1. La6Pt2RhRu (R3, rhombohedral): r²SCAN (remark: metallic, and in good metals electrons carry most of the heat) Pugh's ratio B/G 2.63, longitudinal sound velocity vL 2.85 km s⁻¹, transverse wave speed cT 1.43 km s⁻¹, average acoustic velocity 1.61 km s⁻¹, Debye temperature 153 K, minimum lattice thermal conductivity 0.33 W m⁻¹ K⁻¹
2. Co2LaPSi (I4mm, tetragonal): r²SCAN interband imaginary permittivity ε″ at 0.5 eV 37, interband imaginary permittivity ε″ at 0.75 eV 30, interband imaginary permittivity ε″ at 1 eV 16, interband imaginary permittivity ε″ at 1.25 eV 12, interband imaginary permittivity ε″ at 1.5 eV 13, interband imaginary permittivity ε″ at 2 eV 14
3. C2CaFeIr (Cm, monoclinic): r²SCAN normalized volume derivative of the magnetic moment, (V/M)(dM/dV) 0.18, inverse volume compressibility 88.1 GPa
4. NaO12P4Sm (P2_1/c, monoclinic): HSE06 (remark: 4f levels left out) calculated band-gap energy 7.70 eV
5. Ti2AuGa3 (Imm2): r²SCAN titanium 3d occupation number per atom 2.9, centroid of the occupied Ti 3d PDOS (EF = 0) -1.76 eV, gold 5d occupation number per atom 9.5, centroid of the occupied Au 5d PDOS (EF = 0) -5.93 eV, gallium 4s occupation number per atom 1.1, centroid of the occupied Ga 4s PDOS (EF = 0) -7.65 eV
6. MgScY (I4mm, tetragonal): r²SCAN yttrium site moment 0.26 μB, scandium site moment 0.39 μB
7. CoCuGaTa (F-43m, cubic): r²SCAN mean Bader effective charge QB of Ta 1.12 e, mean Bader effective charge QB of Co -0.76 e, mean Bader effective charge QB of Cu -0.38 e, mean Bader effective charge QB of Ga 0.02 e
8. MoN2OSr (Pmc2_1, orthorhombic): HSE06 calculated band-gap energy 1.41 eV
9. B18H16S2 (P2_1/c, monoclinic): r2SCAN+rVV10 shifted to the HSE06 gap long-wavelength index of refraction 1.89, high-frequency dielectric constant ε∞ 3.58, 589 nm refractive index 1.94, birefringence in the long-wavelength limit 0.160, birefringence at 589 nm 0.185, Abbe's number 29
10. BaGeIrSr (R3m, rhombohedral): r2SCAN+rVV10 elastic constant C11 69.5 GPa, elastic constant C12 36.3 GPa, elastic constant C13 6.6 GPa, elastic constant C33 35.2 GPa, elastic constant C44 2.4 GPa, elastic constant C14 1.0 GPa
11. Bi4Br2Ru (C2/m, monoclinic): r2SCAN+rVV10 shifted to the HSE06 gap long-wavelength index of refraction 3.37, high-frequency dielectric constant ε∞ 11.4, 589 nm refractive index 4.08, birefringence in the long-wavelength limit 0.263, birefringence at 589 nm 0.307, direct-transition absorption onset at α = 1 × 10⁴ cm⁻¹ 1.39 eV
12. Ce3MnBi5 (P63/mcm): r2SCAN+rVV10 interband imaginary permittivity ε″ at 3 eV 16, interband imaginary permittivity ε″ at 5 eV 8.7
13. IrLaP2Rh (P4/nmm, tetragonal): r²SCAN reflectance at 450 nm 39 %, reflectance at 550 nm 42 %, reflectance at 633 nm 47 %, reflectance at 650 nm 48 %
14. BeS5Sr2U (Cmc2_1, orthorhombic): r²SCAN hole effective mass along a 0.52 m0, c-axis hole mass mh,c 5.1 m0
15. AsTeTh (P4/nmm, tetragonal): r2SCAN+rVV10 mean Bader effective charge QB of Th 1.95 e, mean Bader effective charge QB of As -0.88 e, mean Bader effective charge QB of Te -1.07 e
16. CsICl2 (R-3m): HSE06 calculated band-gap energy 3.27 eV
17. K3WF7 (Cm): r2SCAN+U effective mass mn* for electrons 6° away from [10−1] 0.59 m0, effective mass mn* for electrons 15° away from [101] 0.67 m0, electron m* (∥ b) 0.74 m0
18. FeBON (P4/nmm): r²SCAN mean ε2 over 800–2500 nm (interband only, no Drude term) 10
19. Ru6Sc5V (Cmmm, orthorhombic): r²SCAN mean Bader effective charge QB of Sc 1.48 e, mean Bader effective charge QB of V 1.06 e, mean Bader effective charge QB of Ru -1.41 e
20. FeMnTa2 (P4/mmm, tetragonal): r²SCAN bulk modulus B 235 GPa
21. B4CuLu2O10 (P2_1/c, monoclinic): r2SCAN+U average volume per atom 8.8 Å3/atom; vs experiment: volume = 8.85 Å³/atom (diffraction)
22. La2Sn9Sr (P4/mmm, tetragonal): r²SCAN average QTAIM atomic volume of Sr 18.7 Å3, average QTAIM atomic volume of La 23.1 Å3, average QTAIM atomic volume of Sn 30.0 Å3
23. vanadium sesquisulfide (V2S3) (P-1, triclinic): r²SCAN elastic constant C44 58.7 GPa, elastic constant C55 59.6 GPa, elastic constant C66 56.8 GPa, elastic constant C14 -3.0 GPa, elastic constant C15 -5.1 GPa, elastic constant C16 12.2 GPa
24. AsSb3Sc4 (Cmmm, orthorhombic): r²SCAN wavelength at the reflectance minimum 540 nm, reflectance R(λ_dip) 41 %